{"formula": "CuSnO2", "sg": "P4mm", "xc": "rev-vdW-DF2", "volume [A^3/atom]": 16.1}
{"formula": "GeSb2Se2Te2", "sg": "#166", "xc": "DFT (LDA)", "volume [A^3/atom]": 26.1}
{"formula": "GdTaO4", "sg": "P2/c", "case": "+2% biaxial strain in the (001) plane", "xc": "DFT-PBEsol", "volume [A^3/atom]": 12.8, "experiment": "unstrained GdTaO4 (P2/c): volume = 12.61 Å³/atom (diffraction)"}
{"formula": "Ba2Ti2Fe2As4O", "sg": "#139", "case": "+3.6% biaxial strain parallel to (001)", "xc": "CHGNet 0.3.0 (machine-learned potential)", "volume [A^3/atom]": 20.9, "experiment": "unstrained Ba2Ti2Fe2As4O (I4/mmm): volume = 20.16 Å³/atom (298 K, diffraction)"}
{"formula": "BaSrTi2O6", "sg": "#8", "xc": "DFT-PBEsol", "volume [A^3/atom]": 12.2}
{"formula": "Na2MgGeO4", "sg": "#12", "case": "-3% biaxial strain parallel to (001)", "xc": "PET-OMAD-S (machine-learned potential)", "volume [A^3/atom]": 9.8}
{"formula": "Zr3GeO8", "sg": "#121", "case": "+0.5% uniaxial deformation along [100]", "xc": "DFT-PBE", "volume [A^3/atom]": 11.2, "experiment": "unstrained Zr3GeO8 (I-42m): volume = 10.91 Å³/atom (diffraction)"}
{"formula": "SrTiO3", "sg": "#38", "case": "-2% biaxial strain parallel to (010)", "xc": "rigid-ion Morse (force field)", "remark": "doubtful", "volume [A^3/atom]": 11.7, "experiment": "unstrained SrTiO3 (Pm-3m): volume = 11.85 Å³/atom (diffraction)"}
{"formula": "Zn3STe2", "sg": "#139", "xc": "DFT-PBEsol", "volume [A^3/atom]": 21.0}
{"formula": "SrPbTi2O6", "sg": "#123", "case": "-2% biaxial strain parallel to (001)", "xc": "r2SCAN+rVV10", "volume [A^3/atom]": 11.7}
{"formula": "In8WSSe6", "sg": "#156", "case": "at p = 1 GPa", "xc": "r2SCAN+rVV10", "volume [A^3/atom]": 27.2}
{"formula": "CsRbZrF6", "sg": "#164", "case": "+1.5% uniaxial deformation along [1-100]", "xc": "DFT-PBEsol", "volume [A^3/atom]": 18.4}
{"formula": "wurtzite BeO", "case": "-0.5% biaxial strain parallel to (0001)", "xc": "DFT-PBE", "volume [A^3/atom]": 7.0, "experiment": "unstrained BeO (P63mc): volume = 6.90 Å³/atom (diffraction)"}
{"formula": "W7Mo", "sg": "C2/m", "case": "-1.2% biaxial strain in the (001) plane", "xc": "EAM (force field)", "volume [A^3/atom]": 15.6}
{"formula": "siderite (FeCO3)", "sg": "#167", "xc": "DFT-r2SCAN", "remark": "not the ground state", "volume [A^3/atom]": 9.6, "experiment": "volume = 9.75 Å³/atom (diffraction)"}
{"formula": "bayerite H3AlO3", "xc": "PET-OMat-S+D3(BJ) (machine-learned potential)", "volume [A^3/atom]": 7.2}